Computed values

monoclinic CsTi2(PO3F)2(PO4)F2 (space group P2/c, monoclinic)
functional: r²SCAN
remark: has imaginary modes
most negative vibrational frequency of the lattice: -21 cm-1
highest phonon frequency ω_max: 1288 cm-1
frequency of the uppermost LO branch as q → 0: 1288 cm-1

Ag2InBS4 (space group I-4)
functional: r²SCAN + SOC
intrinsic Seebeck coefficient at 900 K: -560 μV K⁻¹

orthorhombic Ca2Al2O5 (space group Ima2, orthorhombic), conduction electrons
functional: r²SCAN + SOC
thermoelectric power at 600 K and a carrier density of 1e+18 cm⁻³: -492 μV K⁻¹
thermoelectric power at 600 K and a carrier density of 1e+19 cm⁻³: -297 μV K⁻¹
thermoelectric power at 600 K and a carrier density of 1e+20 cm⁻³: -124 μV K⁻¹

triclinic Sr4CoMn2O9 (space group P1, triclinic)
functional: r²SCAN+U and HSE06
remark: signs depend on the cell's orientation
piezoelectric strain coefficient d11: -0.1 pC/N
piezoelectric strain coefficient d12: 0.0 pC/N
piezoelectric strain coefficient d13: 0.0 pC/N
piezoelectric strain coefficient d14: -0.1 pC/N
piezoelectric strain coefficient d15: -0.1 pC/N
piezoelectric strain coefficient d16: 0.0 pC/N

wurtzite InAs (space group P63mc, hexagonal)
functional: HSE06
optical dielectric constant: 11.3
real part of the refractive index: 3.36
n_max − n_min: 0.049
sub-bandgap reflectance: 0.292
clamped-ion polarisability: 10.4 Å³ per formula unit
experimental value: InAs (F-43m): electronic permittivity 11.74, refractive index 3.46 (at 5000 nm)

tetragonal MgCdGe2As4 (space group I-4, tetragonal), temperature: 600 K
functional: r²SCAN+rVV10
phonon thermal conductivity along the a axis: 3.9 W/(m·K)
κ_L,b: 3.9 W/(m·K)
lattice thermal conductivity along the c axis: 3.6 W/(m·K)

MgAgP (space group F-43m)
functional: r²SCAN
longitudinal e_max: 0.25 C m⁻²
maximum longitudinal piezoelectric strain constant: 3.3 pC/N
maximum shear piezoelectric coefficient d: 5.7 pC/N
magnitude of d_h: 0.0 pC/N
effective g_33 along the optimum direction: 18.2 mV m/N
maximum thickness-mode electromechanical coupling coefficient k_t²: 0.3 %

FeAl2Se3S (space group P1), at 600 K
functional: r²SCAN
third-order anharmonic force in classically sampled thermal configurations as a percent of the harmonic force: 26
4ph percentage of the scattering rate of heat-carrying modes: 17
percentage of κ_lat carried by phonon coherences: 3